Volume, by material and method

SmZn2 (Imma): experiment: 21.01 Å³/atom (diffraction) | calculated: DFT-PBE 20.98 Å³/atom; DFT (r2SCAN) 20.49 Å³/atom
C15 HfV2 (Fd-3m): experiment: 16.87 Å³/atom (diffraction); 16.80 Å³/atom (diffraction); 16.54 Å³/atom (diffraction); 16.97 Å³/atom (diffraction) | calculated: DFT-PBE 16.33 Å³/atom; hybrid DFT (HSE06) 16.02 Å³/atom; DFT (r2SCAN) 16.15 Å³/atom
KLaFe(CN)6 (P-31c): experiment: 18.24 Å³/atom (150 K, diffraction) | calculated: DFT (r2SCAN) 18.25 Å³/atom
Pb2Mn2CrO9 (P-1): experiment: 12.99 Å³/atom (diffraction) | calculated: r2SCAN+U 13.12 Å³/atom
V3B2 (P4/mbm): experiment: 10.02 Å³/atom (diffraction) | calculated: DFT-PBEsol 9.632 Å³/atom; DFT (r2SCAN) 9.77 Å³/atom; DFT-PBE 9.877 Å³/atom
SrCrSi4O10 (P4/ncc): experiment: 13.50 Å³/atom (diffraction) | calculated: hybrid DFT (HSE06) 13.69 Å³/atom; DFT (r2SCAN) 13.59 Å³/atom; DFT-PBEsol 13.54 Å³/atom
Er6Zn23 (Fm-3m): experiment: 17.37 Å³/atom (diffraction) | calculated: DFT (r2SCAN) 16.7 Å³/atom
C4H14ClErO9 (C2/c): experiment: 9.67 Å³/atom (293 K, diffraction) | calculated: r2SCAN+rVV10 9.21 Å³/atom